With MACE-MPA-0 (machine-learned potential), we obtain for TiSnO4 (Pmn21) a volume of 11.6 Å³ per atom.

With GGA-PBEsol, we obtain for a two-dimensional (2D) nanosheet of SnGeSe2 (Pmc21) (number of layers: 1) (remark: doubtful) an ionization energy of 4.76 eV.

With GGA-PBE, we obtain for bcc vanadium metal a volume of 13.5 Å³ per atom. As measured, V (Im-3m) has a volume of 13.83 Å³/atom (298 K, diffraction).

Calculations on the Si4C3Ge(0 1 0) surface (Cm) (4.8 Å thick layer) with GGA-PBEsol yield a surface energy of 1.51 J/m².

With GGA-PBE, we obtain for the (100) surface of GaPO4 (I-4) (7.4 Å film) (remark: doubtful: it includes the strain energy of another functional's geometry) a surface energy of 0.88 J/m².

Calculations on the In_Mg defect (site 2 of 3) in MgZnO2 (Cm) (1 of 6 replaced) with GGA-PBEsol yield a computed widest gap near the Fermi level of 1.028 eV and a computed gap between filled and empty levels of 0.000 eV. Measurements on MgZnO2 (alloy, P63mc) find a band gap of 4.5 eV (film).

Calculations on Mg3CdCu8 (P-4m2) with r²SCAN yield a lattice constant a of 4.942 Å and a lattice constant c of 6.930 Å.

Calculations on a neutral O vacancy (site 2 of 3) in ZrTi3O8 (C222) (36-atom cell, from the pure elements) with MACE-MPA-0+D3(BJ) (machine-learned potential) yield a formation energy of 5.05 eV.

With WC, we obtain for the CaMgGe(1 1 0) surface (F-43m) (14.4 Å thick layer) (remark: doubtful: it includes the strain energy of another functional's geometry) a surface energy of 0.85 J/m².

With PW91, we obtain for the Ag_Cu defect in copper dialuminide (P-3m1) (1 of 9 replaced) (remark: doubtful) a density of states within about 0.4 eV of the Fermi level of 0.251 states/eV per atom.

With GGA-PBEsol, we obtain for SrPbHfTiO6 (Pmmm) a density of 7.965 g/cm³, a mean distance to the nearest neighbour of 2.140 Å, a lattice constant a of 4.031 Å, a lattice constant b of 5.635 Å, a lattice constant c of 5.665 Å and a mean distance from Sr to its 12 nearest neighbours of 2.822 Å.

With PBE+D3, we obtain for the Cu3Ti-type Cu3Sn(1 0 0) surface (6.3 Å thick layer) a work function of 4.60 eV.